According to r2SCAN, with a core hole, C₂F₃KO₃ (Pm, No. 6) (element: O) has a mean O 1s core-level binding energy from core-hole calculations of 531.40 eV and a ΔE_B of O 1s (max − min over sites) of 2.90 eV.
At the r2SCAN level, BiLaO₂Se (I4mm, No. 107) shows an ε_∞ (r2SCAN) of 7.63.
According to r2SCAN+rVV10, NaBa3SnSb (Pmn21) has a magnetic moment per atom of 0.00 μB/atom.
At the r2SCAN level, Pb2TiSnO6 (I4mm) shows an electron band mass of 0.71 mₑ.
According to r2SCAN, DyPdSb (P63mc) (remark: 4f moments left out) has a magnetic moment per atom of 0.00 μB/atom.
According to G0W0@r2SCAN (with r2SCAN's spin-orbit coupling added), CaHISe (P3m1, No. 156) has a theoretical lowest direct G₀W₀ quasiparticle gap including SOC of 5.84 eV and a theoretical energy difference between the lowest direct and fundamental quasiparticle gaps (G₀W₀ including spin–orbit coupling) of 0.11 eV.
According to PBEsol, Li₂Tl₅Tm (P4/mmm, No. 123) (compare: mixture) (remark: 4f levels left out) has a band gap calculated with the PBEsol functional of 0.00 eV.
According to r2SCAN+rVV10, BaV2O6 (C2/m) has a formation energy per atom of -2.80 eV per atom. Experimentally, BaV2O6 (C222) has a formation enthalpy of -2282 kJ/mol (298 K).
According to linear response in r2SCAN, NaPdTe (F-43m) has an electron-phonon coupling constant λ of 0.55.
At the r2SCAN level, F₄K₃Tl (R3m, No. 160) shows an electron band mass of 0.75 mₑ.
At the r2SCAN level, Al₂Pd₅Pr (I4/mmm, No. 139) shows a volumetric mass density of 9.22 g/cc, an energy relative to the most stable decomposition products of -25 meV atom⁻¹ and a density of states at the Fermi level of 0.26 per eV per atom.
At the r2SCAN+rVV10 level, Br₃GeLi (Pna2₁, No. 33) shows a V/N of 25.6 Å^3/atom.
At the HSE06 with spin-orbit coupling level, Bi₆PbTe₁₀ (R3̄m, No. 166) shows a spin splitting at the bottom of the conduction band with the HSE06 hybrid functional of 0.000 meV, a HSE06+SOC band gap of 0.21 eV, a HSE06 spin splitting at the valence band maximum of 0.000 meV, an α_R (CBM, HSE06) of 0.00 eV Å, a Rashba spin-orbit coupling parameter at the top of the valence band in HSE06 of 0.00 eV Å and a HSE06+SOC band gap indirectness (E_dir − E_g) of 0.02 eV.
According to r2SCAN+rVV10, SnZr (F4̄3m, No. 216) has a magnetic moment per atom of 0.00 μB/atom.
At the r2SCAN level, H₂LiOY (P4/mbm, No. 127) shows a slope of wavenumber versus pressure for the highest mode at the Brillouin zone centre of 12.64 cm⁻¹ per GPa, a mode Grüneisen parameter γ_i for the highest zone-centre optical mode of 1.02, a ∂ω/∂P (highest-energy Raman-active phonon) of 14.59 cm⁻¹ per GPa, a lowest mode Grüneisen parameter among Γ-point phonons above 50 cm⁻¹ of -0.46, a B (hydrostatic compression) of 108 GPa and a highest Γ-point phonon frequency without LO–TO splitting of 1334 cm^-1.
At the r2SCAN level, Ti3Be2B4C2 (P-3m1) shows a volumetric mass density of 4.13 g/cc, an energy relative to the most stable decomposition products of 42 meV atom⁻¹, a cohesive energy of 6.43 eV per atom and a density of states at the Fermi level of 0.27 per eV per atom.
According to HSE06, H₄InNa (I4₁/a, No. 88) has a theoretical lowest direct bandgap of 4.55 eV.
According to r2SCAN, LiNbAl2 (I4/mmm) has a magnetic moment per atom of 0.39 μB/atom.
At the r2SCAN+rVV10 level, BaBr₄Cd₂I₂ (I4/mmm, No. 139) shows a magnetic moment per atom of 0.00 μB/atom.
According to PBEsol, CTi₂Tl (P6₃/mmc, No. 194) has an ω_log of 28.3 meV and a λ⟨ω²⟩ of 195 meV².
At the r2SCAN+D4 level, MoO3 (P21) shows a V/N of 13.7 Å^3/atom. As measured, MoO3 (Pnma) has a volume of 12.69 Å³/atom (diffraction).
At the HSE06 level, SrBiO2I (I4mm) shows a theoretical band-gap energy of 2.89 eV.
At the PBEsol level, AlLi₂Zn (F4̄3m, No. 216) shows an electrical resistivity of a square nanowire 8 nm wide at 300 K of 17.5 μΩ-cm and a weight resistivity due to phonon scattering (T = 300 K) of 17.9 μΩ cm g/cm³.
According to r2SCAN, Al₂O₇Rb₂Sb₂ (P3̄m1, No. 164) has an electron band mass of 0.76 mₑ.
At the HSE06 level, Br₂Cl₂K₂Mg (I4/mmm, No. 139) shows a theoretical lowest direct bandgap of 5.82 eV.
According to r2SCAN, Mg2Ru2Sn (I4/mmm) has a magnetic moment per atom of 0.00 μB/atom.
At the LDA level, BeO₆PV (P1, No. 1) shows a V/N of 12.1 Å^3/atom.
According to PBEsol, PPd₆SiZn₂ (P4mm, No. 99) has a magnetic moment per atom of 0.00 μB/atom.
According to vdW-DF3-opt2, ITeZr (P3m1, No. 156) has a magnetic moment per atom of 0.00 μB/atom.
At the a model fitted to full electron-phonon transport (PBEsol, on bands fitted to HSE06's, with spin-orbit coupling) level, BCuS₂ (I4̄2d, No. 122) (carriers: electrons) shows a peak directionally averaged thermoelectric power factor for electrons, predicted by a model fit to full matrix elements of 26 μW/(cm K²).
At the phonons alone in r2SCAN, at 300 K level, NbAlB4 (P6/mmm) shows a r2SCAN electron mean free path at 300 K of 24.5 nm.
According to r2SCAN, FeH₆K₃Li (R3̄m, No. 166) has a highest Γ-point phonon frequency without LO–TO splitting of 1434 cm^-1, a min. optical phonon freq. of 44 cm^-1 and a vibrational frequency of hydrogen moving in phase with its own copies of 992 cm^-1.